According to vdW-DF-cx, 2H-TaSe₂ has a mean atomic volume of 21.8 Å³ per atom. As measured, it has a volume of 21.58 Å³/atom (diffraction).
According to DFT-r2SCAN, NiCo₂Te₆ (C2/m, #12) (remark: the magnetic order is undecided) has a site magnetic moment (max.) of 0.39 μB, a saturation magnetisation μ_0M_s of 0.04 T, an abs(P(E_F)) of 19 % and a magnetic energy difference ΔE = E_other − E_FM (lowest-energy other order) of 3 meV per magnetic atom.
At the DFT-PBEsol level, the (001) surface of Ba2HfO4 (I4/mmm) shows an IP of 3.82 eV.
According to DFT-r2SCAN, Ta2Si (I4/mcm) has an elongation ratio of the Wulff shape of 1, an equilibrium morphology flatness of 1.1, a Wulff-averaged surface energy of 2.74 J m-2, a formation energy of a 5-nanometer particle of -0.270 eV atom⁻¹ and a sphericity of the Wulff shape of 0.96.
At the r2SCAN+rVV10 level, Pb₃W₂Te₇ (P1, #1) shows a Wulff-averaged surface energy of 0.31 J m-2, an area fraction of the dominant facet family in the Wulff shape of 56 %, an equilibrium morphology flatness of 2.42, an elongation ratio of the Wulff shape of 1.19 and a formation energy of a 5-nanometer particle of -0.154 eV atom⁻¹.
At the the study of adsorption in HSE06 (starting from r2SCAN's structures) level, the (100) surface plane of ScGaO₃ (C2/m, #12) shows an energy of hydrogen adsorption with the Heyd–Scuseria–Ernzerhof (HSE06) functional of 2.16 eV.
At the r2SCAN+rVV10 level, Sr₃PtBi₂ (Pnma, #62) shows a mean energy for a set of vacant lattice sites of 1.19 eV.
According to r2SCAN+rVV10, In₄Sb₃Se (I4̄2m, #121) has an incompressibility of 42 GPa.